Calculated properties

With PET-OMat-S (machine-learned potential), we obtain for Te2MoO9 [P4/mmm, no. 123] a volume of 13.9 Å³ per atom.

With r²SCAN+rVV10, we obtain for NaY2CuS4 [Cmcm, no. 63] a formation energy per atom of -1.95 eV atom⁻¹.

With PET-OMAD-S (machine-learned potential), we obtain for GeSc2Se2Te2 [P1, no. 1] a polycrystalline shear modulus in the Voigt-Reuss-Hill approximation of 28.53 GPa, a VRH-averaged elastic modulus E of 71.47 GPa, a maximum zone-centre vibrational frequency of the computational cell of 262.0 cm^-1 and a relative energy vs. Imm2 ordering of 23.79 meV per atom.

With GGA-PBEsol, we obtain for ordered Cd0.5Zn0.5Te [R3m, no. 160] (-4.5% equibiaxial strain in (0001), other strain components zero) a mean distance to the closest neighbouring atom of 2.598 Å, a shortest bond length from Zn to its first coordination sphere of 2.558 Å and a d_max from Zn to its first coordination shell of 2.577 Å.

Calculations on La2YScO6 [P3m1, no. 156] with GGA-PBE yield a formation energy per atom of -3.44 eV atom⁻¹.

With r2SCAN meta-GGA, we obtain for ordered YSc0.5Ga0.5N2 [R-3m, no. 166] (uniaxially strained by -3% along [1-100]) a volume of 12.4 Å³ per atom.

Calculations on Fe2Co3Pt3 [R-3m, no. 166] with RPBE (remark: doubtful: it includes the strain energy of another functional's geometry) yield a formation energy per atom of 0.00 eV atom⁻¹.

Calculations on Sc5YN6 [C2/m, no. 12] with PBE0+D3(BJ)-ATM yield a theoretical minimum direct band gap of 2.291 eV.

With PET-OMAD-S (machine-learned potential), we obtain for Cs2RbBiF6 [Fm-3m, no. 225] (remark: without LO-TO splitting) a highest phonon wavenumber at q = 0 (without LO–TO splitting) of 455 cm^-1.

With PET-OMat-S (machine-learned potential), we obtain for Fe5NiO8 [R-3m, no. 166] (remark: not the ground state) a volume of 11.0 Å³ per atom.

With GGA-PBEsol, we obtain for ordered Sc0.5Al0.5BN2 [P3m1, no. 156] a volume of 9.0 Å³ per atom.

Calculations on CoAg2Al5 [P-3m1, no. 164] (uniaxially strained by +0.8% along [0001]) with GGA-PBE yield a net magnetic moment μ of 0.08 μB/atom.

With GGA-PBE, we obtain for Co5Cu [P-6m2, no. 187] ((0001)-plane biaxial strain: -3%) a D(E) averaged from about 0.2 eV below to about 0.2 eV above EF of 0.885 states/eV per atom, a spin polarization ratio near the Fermi energy of -64.46 %, a largest atomic spin magnetic moment of 1.591 Bohr magnetons, an elastic strain energy of 29.84 meV per atom and an average in-plane stress (tensile positive) of -15.44 GPa.

With GGA-PBEsol, we obtain for TaNbO5 [Pmc21, no. 26] (remark: doubtful) a hole eff. mass (directional harmonic avg.) of 4.796 m_e.

With SevenNet-0 (machine-learned potential), we obtain for Zr3Mo2CrN6 [P3m1] (remark: not the ground state) a volume of 10.9 Å³ per atom.

Calculations on Pb2HfRuO6 [C2/m, no. 12] with MACE-MPA-0 (machine-learned potential) (remark: without LO-TO splitting) yield a highest phonon wavenumber at q = 0 (without LO–TO splitting) of 715 cm^-1.

Calculations on AlGa2PAs2 [Imm2, no. 44] with PET-OMAD-S (machine-learned potential) (remark: without LO-TO splitting) yield a highest phonon wavenumber at q = 0 (without LO–TO splitting) of 411 cm^-1.

Calculations on ordered GeS0.2Se0.2Te0.6 [Cm, no. 8] (uniaxially strained by +2% along [010]) with PET-OMat-S (machine-learned potential) yield an elastic strain energy of 1.496 meV per atom and a σ (uniaxial, tension positive) of 0.953 GPa.

With PET-MAD-S 1.6 (machine-learned potential), we obtain for ordered Ga0.5Al0.5As [P3m1, no. 156] a polycrystalline shear modulus in the Voigt-Reuss-Hill approximation of 40.07 GPa, a VRH-averaged elastic modulus E of 100.3 GPa, a c11 of 126.7 GPa, a c12 of 44.73 GPa, a c13 of 29.12 GPa and a c33 of 146.7 GPa.

Calculations on CaZrPd4P4 [C2/m] (-0.5% biaxial strain in the (100) plane) with GGA-PBE yield a volume of 16.2 Å³ per atom.

Calculations on kalsilite (KAlSiO4) [P63, no. 173] ((0001)-plane biaxial strain: -2%) with PET-OMat-S (machine-learned potential) yield an elastic strain energy of 4.654 meV per atom and an average in-plane stress (tensile positive) of -2.579 GPa.

With PET-OMat-S (machine-learned potential), we obtain for Ga7As6Sb [I-4m2, no. 119] ((001)-plane biaxial strain: +0.8%) an elastic strain energy of 0.916 meV per atom and an average in-plane stress (tensile positive) of 0.735 GPa.

With GGA-PBEsol, we obtain for a sheet of GeSe a hole eff. mass (directional harmonic avg.) of 0.115 m_e.

Measurements on CsI (Pm-3m) find a volume of 47.62 Å³/atom (diffraction). With PET-MAD-S 1.6 (machine-learned potential), we obtain for CsI [Fm-3m, no. 225] a volume of 58.6 Å³ per atom.